Computed values

Compound  Symmetry  Case  experiment  Functional  Remark  Calculated band gap Eg [eV]
WMo3S6Se2  No. 156  -  -  PBE0  -  1.64
K3RbNa4Se4  P-43m  -  -  PBE0  -  3.64
Cd2HgZn2S5  No. 8  +1% uniaxial strain along [010], other dimensions held  -  PBE  -  0.90
LaCuSTe  No. 14  -  -  HSEsol  -  1.03
HfTi2C3  No. 12  +2% uniaxial strain along [100]  -  PBEsol  -  0.00
HfGeSiN4  Cm  -  -  RPBE  -  1.56
MgZnO2  R3m  -4.5% biaxial strain in the (0001) plane  Mg0.5Zn0.5O (alloy): band gap 4.5 eV (film, metastable solid solution)  r2SCAN  -  2.17
SnSb2Se2Te2  -  two-dimensional structure  -  HSE06  -  0.51
CaSnF4  No. 166  -  -  HSE06@PBE  -  4.53
Ca2ZnMoO6  No. 87  -  -  r2SCAN  -  2.49
SrAl2ZrO6  No. 121  -  -  PBE  -  2.84
polar orthorhombic HfO2  No. 29  at 8 GPa  HfO2 (monoclinic, P21/c) at ambient pressure: band gap 5.8 eV  optB88-vdW  -  4.45
NbWS2Te2  No. 156  -0.5% uniaxial strain along [1-100]  -  PBE  -  0.00
Cd8Se3Te5  No. 6  -1.2% uniaxial strain along [010]  -  HSE03  -  0.90
spinel CdAl2S4  No. 227  -  CdAl2S4 (I-4): optical gap 3.94 eV (assuming a direct transition, at 85 K, from optical transmittance and reflectance, on a single crystal)  HSE06@PBE  -  3.51
Zn2SnGeO6  No. 146  -  -  PBE  -  1.40
4H-SiC  -  -  band gap 3.26 eV (4H, below 5 K)  GW (G0W0@PBE)  -  3.12
LiBSiS4  No. 82  -  -  r2SCAN  -  3.46
CdNiO2  No. 166  -  -  LAK  -  0.56
ZnHfO3  R3c  -  -  LAK  -  4.49
Sc2GaAlN4  No. 160  at 9 GPa  -  PBE  -  0.69
MgSnO3  No. 62  -  MgSnO3 (phase not stated): optical gap 3.38 eV (film, direct allowed, spray-deposited from 1:1 Mg:Sn solution, annealed at 500 C, Tauc plot)  HSE06  -  3.91
HfZrTi2S8  P3m1  +4.5% biaxial strain in the (0001) plane, other dimensions held  -  LDA  doubtful: the gap is so narrow that the bands may be crossed or inverted  0.07
BaCa2S3  No. 164  -  -  WC  -  1.88
Pb6SSe3Te2  No. 6  +3% uniaxial strain along [001]  -  PBEsol  -  0.15
TiRuO3  R3c  at 5 GPa  -  GLLB-SC  -  1.20
Na2Zn3GeAs4  No. 21  -  -  PBE  -  0.00
CaMgAsBr  No. 25  at 1 GPa  -  GW (G0W0@LDA)  -  1.82
Cd2Zn6S7Se  No. 156  -0.8% biaxial strain in the (0001) plane  -  PBEsol  -  1.23
CdMgZn2Te4  Pmm2  +4.5% uniaxial strain along [010]  -  GLLB-SC  -  1.74
W2S3Se  -  two-dimensional structure, +1% uniaxial strain in its plane, at right angles to a shortest lattice vector, other dimensions held  -  HSE06  -  2.37
PtFe  No. 166  +4.5% shear strain between [0001] and [1-100]  unstrained PtFe (P4/mmm): band gap 0 eV (metallic, no gap)  LDA  -  0.00